{"compound": "trigonal GaBAsSb", "space_group": "P3m1", "method": "PBEsol", "formation energy [eV/atom]": 0.21}
{"compound": "orthorhombic InGa5NSb5", "space_group": "Pmm2", "method": "PBEsol", "formation energy [eV/atom]": 0.06}
{"compound": "trigonal GaAl3B2N6", "space_group": "P3m1", "method": "PBEsol", "remark": "doubtful: it includes the strain energy of another functional's geometry", "formation energy [eV/atom]": -1.00}
{"compound": "Pb2GeSe3", "space_group": "P-3m1", "method": "SCAN", "remark": "doubtful: it includes the strain energy of another functional's geometry", "formation energy [eV/atom]": -0.41}
{"compound": "monoclinic Pb3Ge5", "space_group": "Cm", "method": "BLYP", "remark": "doubtful: it includes the strain energy of another functional's geometry", "formation energy [eV/atom]": 0.29}
{"compound": "trigonal In2AlSb3", "space_group": "P3m1", "method": "PBEsol", "formation energy [eV/atom]": -0.08}
{"compound": "InMnF4", "space_group": "I4/mcm", "method": "PBE+U", "formation energy [eV/atom]": -2.49}
{"compound": "monoclinic In3AlGaN2As3", "space_group": "Cm", "method": "SevenNet-l3i5 (machine-learned potential)", "formation energy [eV/atom]": -0.15}
{"compound": "trigonal InGa3Se3S", "space_group": "P3m1", "method": "PBE+D3(BJ)", "formation energy [eV/atom]": -0.55}
{"compound": "trigonal PbGeCS", "space_group": "P3m1", "method": "PBE+D3(BJ)", "formation energy [eV/atom]": 0.41}
{"compound": "trigonal Cd2MgSeTe2", "space_group": "P3m1", "method": "revPBE+D3(BJ)", "formation energy [eV/atom]": -0.46}
{"compound": "orthorhombic HFeO2", "space_group": "Cmcm", "method": "r2SCAN", "remark": "not the ground state; doubtful: it includes the strain energy of another functional's geometry", "formation energy [eV/atom]": -1.31, "experiment": "formation enthalpy -549.6 kJ/mol (powder, 298.15 K, acid-solution calorimetry)"}
{"compound": "hexagonal TiMoSe2Te2", "space_group": "P-6m2", "method": "SCAN", "remark": "doubtful: it includes the strain energy of another functional's geometry", "formation energy [eV/atom]": -0.57}
{"compound": "tetragonal ZrMoO5", "space_group": "I4mm", "method": "PBEsol", "formation energy [eV/atom]": -2.49}
{"compound": "tetragonal Li2NbSe2", "space_group": "P-4m2", "method": "r2SCAN", "formation energy [eV/atom]": -0.72}
{"compound": "cubic RbMnH3", "space_group": "Pm-3m", "method": "SevenNet-0 (machine-learned potential)", "formation energy [eV/atom]": 0.01}
{"compound": "rhombohedral BiIn2GaO6", "space_group": "R3", "method": "MACE-MPA-0+D3(BJ) (machine-learned potential)", "formation energy [eV/atom]": -1.75}
{"compound": "trigonal GeTi3O8", "space_group": "P3", "method": "MACE-MPA-0 (machine-learned potential)", "formation energy [eV/atom]": -2.82}
{"compound": "rhombohedral PbZn4SeTe4", "space_group": "R3m", "method": "LDA", "formation energy [eV/atom]": -0.36}
{"compound": "tetragonal Pt2Ni3", "space_group": "I4/mmm", "method": "PBE", "formation energy [eV/atom]": -0.01}
{"compound": "monoclinic HfZrGe2O8", "space_group": "C2/m", "method": "PBEsol", "formation energy [eV/atom]": -2.39}
{"compound": "rhombohedral Bi2SeTe2", "space_group": "R3m", "method": "r2SCAN", "remark": "doubtful: it includes the strain energy of another functional's geometry", "formation energy [eV/atom]": -0.30, "experiment": "Bi2SeTe2 (R-3m): formation enthalpy -101.6 kJ/mol (powder, 298 K, EMF of concentration cells)"}
{"compound": "cubic titanium monoantimonide", "space_group": "F-43m", "method": "PET-OMAD-S (machine-learned potential)", "formation energy [eV/atom]": 0.32, "experiment": "TiSb (P63/mmc): formation enthalpy -126.6 kJ/mol (powder, 298 K, high-temperature direct synthesis calorimetry)"}
{"compound": "cubic PdAl2", "space_group": "Fm-3m", "method": "PBE", "formation energy [eV/atom]": -0.60}
{"compound": "ZrHfSi2", "space_group": "P21/m", "method": "BLYP", "remark": "doubtful: it includes the strain energy of another functional's geometry", "formation energy [eV/atom]": -0.61}
{"compound": "tetragonal W3MoO12", "space_group": "P4", "method": "PBE", "remark": "doubtful: it includes the strain energy of another functional's geometry", "formation energy [eV/atom]": -2.13}
{"compound": "hexagonal Ba2Hf2P3Br3", "space_group": "P-6m2", "method": "LDA", "remark": "doubtful: it includes the strain energy of another functional's geometry", "formation energy [eV/atom]": -1.35}
{"compound": "orthorhombic GaAlPSb", "space_group": "Pmm2", "method": "PBE", "formation energy [eV/atom]": -0.28}
{"compound": "cubic Sr2HfSnO6", "space_group": "Fm-3m", "method": "r2SCAN", "remark": "doubtful: it includes the strain energy of another functional's geometry", "formation energy [eV/atom]": -3.12}
{"compound": "CsCl-type TiRh", "method": "PBE", "formation energy [eV/atom]": -0.72, "experiment": "TiRh (phase not stated): formation enthalpy -0.741 eV/atom (calorimetry at 1400 K, high-temperature mixing calorimetry)"}
{"compound": "monoclinic GdNiGe3", "space_group": "P2/m", "method": "PBE+U", "formation energy [eV/atom]": -0.57}
{"compound": "Al3P2As", "space_group": "P3m1", "method": "PBEsol", "formation energy [eV/atom]": -0.52}